Computed values

| formula | space group | system | theory | remark | result | experiment |
|---|---|---|---|---|---|---|
| BaSrTi2O6 | No. 38 | +1% biaxial strain in the (001) plane | hybrid DFT (HSE06) | - | calculated smallest direct gap 3.718 eV | BaSrTi2O6 (alloy, Pm-3m): smallest direct gap = 3.96 eV (film, optical transmittance) |
| WMoS3O | P1 | - | DFT (r2SCAN) | doubtful: the cells may differ in a second way, such as a distortion that only some of them made, so their differences needn't come from the stated change | density of states within about 0.4 eV of the Fermi level 0.304 states/eV per atom; energy relative to the Amm2 order -84.10 meV/atom | - |
| SnSiGe2 | No. 25 | at 3 GPa | DFT (PBE) | - | lattice constant a 4.094 Å; lattice constant b 4.131 Å; lattice constant c 5.825 Å; density 4.924 g/cm³; mean distance to the nearest neighbour 2.480 Å; shortest distance from Ge to its first shell of neighbours 2.437 Å | - |
| ilmenite NiTiO3 | - | - | DFT (PBE) | - | volume 10 Å³/atom | volume = 10.11 Å³/atom (diffraction) |
| CdSn3O4 | No. 8 | - | DFT-LDA | doubtful: it includes the strain energy of another functional's geometry | formation energy -1.3 eV/atom | - |
| Ti2WMoC4 | No. 12 | +2% biaxial strain in the (001) plane | DFT (PBE) | - | density of states within about 0.2 eV of the Fermi level 0.341 states/eV per atom; energy relative to the unstrained cell 16.07 meV/atom; mean in-plane stress, positive in tension 12.23 GPa | - |
| TiBiFe2O6 | No. 146 | - | PET-OMat-S (machine-learned potential) | - | volume 12 Å³/atom | - |
| SrLa3As3S | No. 187 | - | DFT (PBEsol) | without LO-TO splitting | highest zone-center phonon frequency 261 cm-1 | - |